We ran HSE06@PBE on tetragonal Hf1 S4 Zr1 (I4̄m2, tetragonal) and found that its calculated smallest direct gap is 1.914 eV.
We ran HSE06@PBE on a 2D sheet of monoclinic Cl6 Mg2 Zn1 (C2/m, monoclinic) (2 monolayers) and found that its calculated smallest direct gap is 6.522 eV.
We ran HSE06@PBE on a 2D sheet of alpha-stannous selenide (Pnma, orthorhombic) (3 monolayers) and found that its calculated smallest direct gap is 1.361 eV. Experimentally, bulk SnSe (orthorhombic (GeS-type, Pnma)) has a smallest direct gap of 1.07 eV (single crystal, 20 K, photoreflectance).
We ran HSE06@PBE on monoclinic Ga1 In3 Se4 (P2₁/m, monoclinic) and found that its calculated smallest direct gap is 1.033 eV.